First-principles data

Compound, Symmetry, System, Method, Cell volume per atom [Å³/atom], experimental value
trigonal InAlWO₆, #163, -, r²SCAN, 11.0, -
TaS2, Fmm2, -, r2SCAN+D3(BJ), 19.7, TaS2 (P63/mmc): volume = 19.18 Å³/atom (diffraction)
tetragonal Hf₂Ir₂Co₂GaAl, #115, (001) in-plane biaxial strain of -0.8%, MACE-MPA-0 (machine-learned potential), 14.8, -
tetragonal Rb₅AgO₂S, #123, -, HSE06, 32.1, -